Computed values

We ran GLLB-SC on CdTe (+0.5% biaxial strain in the (001) plane) and found that its hole mass (harmonic mean over directions) is 0.197 m_e. Experimentally, unstrained CdTe (F-43m) has a hole mass of 0.72 m_e.

When TiRuNiSi2 [I-4m2] is calculated with LAK, the density of states within about 0.2 eV of the Fermi level is 0.516 states/eV per atom.

When WVC2 [Pmm2] is calculated with r2SCAN meta-GGA, the bulk modulus is 338 GPa.

We ran GW (G0W0@PBE) on cubic perovskite LiBaF3 (+3% uniaxial strain along [001]) and found that its calculated smallest direct gap is 9.659 eV. Measurements on unstrained LiBaF3 (Pm-3m) find an optical gap of 10.08 eV (single crystal, VUV absorption edge).

We ran DFT (PBE) on ZrInN2 [P4/mmm] (1 + 1 superlattice) and found that its density of states within about 0.4 eV of the Fermi level is 0.287 states/eV per atom.

We ran GW (G0W0@PBE) on CdMg2N2 [P-3m1] and found that its calculated smallest direct gap is 1.349 eV.

When Ga2PSb [P-4m2] is calculated with PBE0, the calculated smallest direct gap is 1.452 eV.

When NbSiC2 [R3m] is calculated with PET-OMAD-S (machine-learned potential), the volume is 12.2 Å³/atom.

When InGaN2 [R3m] (-0.5% uniaxial strain along [0001]) is calculated with DFT (PBEsol), the volume is 13.3 Å³/atom.

We ran MACE-MPA-0 (machine-learned potential) on rock-salt LaTe [Fm-3m] (-4.5% biaxial strain in the (111) plane, other dimensions held) and found that its energy relative to the unstrained cell is 56.30 meV/atom and its mean in-plane stress, positive in tension is -6.559 GPa.

We ran DFT (PBEsol) on antifluorite Rb2Se [Fm-3m] (remark: doubtful) and found that its hole mass (harmonic mean over directions) is 2.349 m_e.

When antifluorite Rb2Te (-2% uniaxial strain along [001]) is calculated with PET-OMAD-S (machine-learned potential), the volume is 49.5 Å³/atom.